DFT results

Q: What does DFT-PBEsol give for HfWO5 (space group Amm2)?
A: The volume is 14.0 Å³/atom.

Task: estimate the DFT-r2SCAN result for CsNa2CuS2 (space group P4mm).
Answer: volume 28.5 Å³/atom

Q: What does rev-vdW-DF2 give for NbTa2C3 (space group P-3m1)?
A: The density of states within about 0.2 eV of the Fermi level is 0.329 states/eV per atom.

Q: What does Stillinger-Weber (force field) give for ordered HgSe0.25Te0.75 (space group P-43m) (uniaxially strained by -3.6% along [111], zero transverse strain)?
A: The energy relative to the unstrained cell is 9.248 meV/atom and the uniaxial stress, positive in tension is -2.552 GPa.

Q: What does DFT-PBE give for In3Ag5O4 (space group C2/m) (at 5 GPa)?
A: The lattice constant a is 8.672 Å, the lattice constant b is 6.634 Å, the lattice constant c is 6.956 Å, the density is 7.870 g/cm³, the mean distance to the nearest neighbour is 2.196 Å and the mean distance from the Ag site to its 2 nearest neighbours is 2.263 Å.

Q: What does HSE06@PBE give for Pb2OF5 (space group C2/m)?
A: The computed smallest direct gap is 2.541 eV.

Task: estimate the MACE-MPA-0 (machine-learned potential) result for IrCo2 (space group P-3m1) (remark: not the ground state).
Answer: bulk modulus 258 GPa

Task: estimate the revTPSS result for Fe2PtNi9 (space group P4/mmm).
Answer: density of states within about 0.4 eV of the Fermi level 0.974 states/eV per atom, spin polarisation near the Fermi level -53.41 % and largest spin moment on one atom 2.867 μB

Task: estimate the DFT-PBEsol result for theta-Al2O3 (space group C2/m).
Answer: mean electron effective mass 0.38 m_e

Task: estimate the GFN1-xTB (tight binding) result for BN (boron nitride) (space group P-6m2) (biaxially strained by +2% in the (0001) plane, cell otherwise fixed).
Answer: lowest optical phonon at the zone centre (negative if imaginary) 14.06 cm⁻¹

Task: estimate the DFT-PBEsol result for Zr3Al3C5 (space group P63/mmc) (-1.2% biaxial strain in the (11-20) plane).
Answer: density of states within about 0.4 eV of the Fermi level 0.095 states/eV per atom, energy relative to the unstrained cell 4.943 meV/atom and mean in-plane stress, positive in tension -5.511 GPa

Task: estimate the MACE-MPA-0 (machine-learned potential) result for InGaAl2O6 (space group R3) (ε_[1-100] = +4.5%, uniaxial).
Answer: energy relative to the unstrained cell 15.33 meV/atom and uniaxial stress, positive in tension 10.56 GPa

Task: estimate the MACE-MPA-0 (machine-learned potential) result for BaTiO3 (space group Amm2).
Answer: formation energy -3.23 eV/atom
Experimentally, BaTiO3 (P4mm) has a formation enthalpy of -1659.8 kJ/mol, or -3.4405 eV/atom (298 K).

Task: estimate the DFT-PBE result for Rb2MnS2 (space group Ibam).
Answer: volume 30.5 Å³/atom
In experiments on it, the volume is 29.44 Å³/atom (diffraction).

Q: What does DFT-PBEsol give for half-Heusler IrMnSb (ε_[001] = -1.2%, uniaxial)?
A: The net magnetic moment is 1.00 μB/atom.
As measured, unstrained IrMnSb (C1_b half-Heusler, F-43m) has a saturation moment per atom of 1.27 μB.

Task: estimate the MACE-MPA-0 (machine-learned potential) result for ordered In0.6Al0.4As (space group Imm2).
Answer: shear modulus (Hill average) 25.40 GPa, Young's modulus (Hill average) 66.95 GPa, Poisson's ratio (Hill average) 0.318, Vickers hardness (empirical estimate) 3.835 GPa, longitudinal speed of sound in a polycrystal 4.470 km/s and transverse speed of sound in a polycrystal 2.308 km/s

Q: What does DFT-PBEsol give for InGaN2 (space group Cm)?
A: The hole mass (harmonic mean over directions) is 0.214 m_e.

Task: estimate the rSCAN result for ZrMoN2 (space group R-3m) (at 10 GPa).
Answer: density of states within about 0.2 eV of the Fermi level 0.481 states/eV per atom and mean Fermi velocity 5.103 10⁵ m/s

Q: What does rSCAN give for C15 ZrCo2 (space group Fd-3m) (ferromagnetic configuration)?
A: The net magnetic moment is 0.66 μB/atom.

Task: estimate the HSE06@PBE result for Na2TaNbO6 (space group R3).
Answer: computed smallest direct gap 4.669 eV

Task: estimate the DFT-r2SCAN result for SnGePb6 (space group P-42m) (+1.5% biaxial strain in the (001) plane).
Answer: volume 38.9 Å³/atom

Task: estimate the DFT-PBE result for CsKTeCl6 (space group F-43m) (uniaxially strained by +2% along [110], zero transverse strain) (remark: doubtful).
Answer: mean electron effective mass 0.70 m_e

Task: estimate the rev-vdW-DF2 result for cubic zirconium(III) nitride (ε_[001] = +0.75%, uniaxial).
Answer: density of states within about 0.2 eV of the Fermi level 0.337 states/eV per atom, mean Fermi velocity 10.11 10⁵ m/s, energy relative to the unstrained cell 1.087 meV/atom and uniaxial stress, positive in tension 3.702 GPa

Q: What does DFT-PBEsol give for AuSbTe2 (space group P3m1)?
A: The formation energy is 0.15 eV/atom.